## NbTaAu₃Ag₃S₈ [C222]
AM05 results
formation energy: -0.39 eV/atom

## TiV4W [F-43m], +2% biaxial strain in the (001) plane
SevenNet-l3i5 (machine-learned potential) results
ΔE vs. the undeformed cell: 7.344 meV/atom
avg. in-plane stress (+ = tension): 3.939 GPa

## MnZn3O4 [P-43m]
RPA@r2SCAN results
formation energy: -1.76 eV/atom

## HgMg3O4 [P-4m2]
PBEsol results
remark: without LO-TO splitting
highest optical phonon frequency at Γ: 599 cm-1

## PbO₂ (lead dioxide) [C2/m], under 6 GPa pressure
PBEsol results
remark: without LO-TO splitting
highest optical phonon frequency at Γ: 634 cm-1
experiment: PbO2 (P42/mnm) at ambient pressure: highest zone-centre phonon = 653 cm⁻¹ (Raman)

## Ta₂Si₃C₄Ge [I4̄m2]
MS-PBEl results
mean atomic volume: 13.7 Å³/atom

## GaZnCa [P6₃/mmc]
HSE06 results
remark: without LO-TO splitting
highest optical phonon frequency at Γ: 198 cm-1

## MgPbSSe [C2/m]
r²SCAN results
mean atomic volume: 23.4 Å³/atom